Computed values

Experimentally, PbSnO3 (Fd-3m) has a band gap of 2.8 eV (powder, UV-vis diffuse reflectance). When PbSnO3 (space group Amm2) is calculated with RPBE, the calculated band gap is 0.94 eV.
We ran LDA on CuCrTe$_2$ (space group P-4m2, no. 115) (-1% [100] uniaxial strain) and found that its density of states within about 0.2 eV of the Fermi level is 0.483 states/eV per atom, its spin polarisation near the Fermi level is 99.49 % and its largest spin moment on one atom is 3.528 μB.
Measurements on unstrained ZrO2 (tetragonal, P42/nmc) find a band gap of 5.8 eV. When tetragonal ZrO$_2$ ((110) in-plane biaxial strain of +1%) is calculated with HSE06@PBE, the calculated band gap is 6.08 eV.
We ran SevenNet-l3i5 (machine-learned potential) on Nb$_6$CP$_5$ (space group P2/m, no. 10) and found that its volume is 15.7 Å³ per atom.
As measured, MnAl2O4 (Fd-3m) has a = 8.241 Å (spinel). We ran PBE+U on MnAl$_2$O$_4$ spinel (space group Fd-3m, no. 227) and found that its lattice constant a is 8.300 Å.
We ran PBEsol on MgNiTi$_2$O$_6$ (space group R3, no. 146) ((0001) in-plane biaxial strain of -1%) and found that its strain normal to the (0001) plane is 0.837 %.
We ran GFN1-xTB (tight binding) on CoNi$_2$Si$_6$ (space group Immm, no. 71) ((001) in-plane biaxial strain of +2.25%) and found that its volume is 14.6 Å³ per atom.
We ran BLYP on theta-TaN and found that its density of states at the Fermi level is 0.034 states/eV per atom.
When Mg$_5$Zn$_2$O$_7$ (space group R-3m, no. 166) (under uniaxial strain of -2.25% in the [11-20] direction, other dimensions fixed) is calculated with PBEsol, the mean electron mass is 0.34 electron masses.
Experimentally, TiC (Fm-3m) has a volume of 10.13 Å³/atom (diffraction). We ran AM05 on rock-salt TiC (space group Fm-3m) and found that its volume is 9.9 Å³ per atom.
When Ba2ZnBiSb (space group Ima2) is calculated with LDA, the calculated smallest direct gap is 0.459 eV.
When tetragonal SiS2 (space group I-42d) is calculated with PBE+D3, the lowest optical phonon at the zone centre (negative if imaginary) is 122.7 cm⁻¹.
We ran PBEsol on Ba$_2$Zr$_2$Se$_3$Te$_3$ (space group P-6m2, no. 187) and found that its volume is 31.3 Å³ per atom.
We ran HSE06@PBE on HfZrSnS6 (space group P3m1) (+2% biaxial strain in the (0001) plane) and found that its calculated smallest direct gap is 2.548 eV.
When Ga0.75Al0.25N (alloy, P63mc) is measured, the band gap is 3.95 eV (film, 106 nm, 300 K, spectroscopic ellipsometry). When ordered Ga$_{0.75}$Al$_{0.25}$N (space group Cm, no. 8) ((001) in-plane biaxial strain of -1%) is calculated with HSE06@PBE, the calculated smallest direct gap is 3.564 eV.
When Na2PtCrF7 (space group Cc) is calculated with PBE+U, the volume is 14.1 Å³ per atom.
We ran PBEsol+D3(BJ) on InTe (space group P6$_3$/mmc, no. 194) ((0001) in-plane biaxial strain of -3.6%, no out-of-plane cell relaxation) and found that its lowest optical phonon at the zone centre (negative if imaginary) is 23.11 cm⁻¹.
When LuSnPBr (space group R3m, no. 160) is calculated with rVV10, the density of states within about 0.2 eV of the Fermi level is 0.602 states/eV per atom and the mean Fermi velocity is 2.389 10⁵ m/s.
We ran PBEsol on InGaAlP$_3$ (space group P3m1, no. 156) (constrained to the InGaAlAs$_3$ lattice) and found that its calculated smallest direct gap is 0.586 eV.
When GeSi3O8 (space group C2/m) is calculated with PBE, the shortest distance from Si to its first shell of neighbours is 1.771 Å and the longest distance from Si to its first shell of neighbours is 1.872 Å.
We ran GLLB-SC on ZnSn2GeO4 (space group Cm) (remark: doubtful) and found that its mean electron mass is 0.61 electron masses.
We ran PBEsol on AgAu (space group R-3m, no. 166) and found that its density of states within about 0.2 eV of the Fermi level is 0.270 states/eV per atom and its mean Fermi velocity is 13.40 10⁵ m/s.
We ran LAK on Zr$_3$WN$_4$ (space group P-6m2, no. 187) and found that its density of states within about 0.2 eV of the Fermi level is 0.318 states/eV per atom.
We ran PET-MAD-S 1.6+D3(BJ) (machine-learned potential) on ordered Hf$_{0.5}$Ti$_{0.5}$I$_4$ (space group P2, no. 3) and found that its shear modulus (Hill average) is 8.23 GPa and its Young's modulus (Hill average) is 20.28 GPa.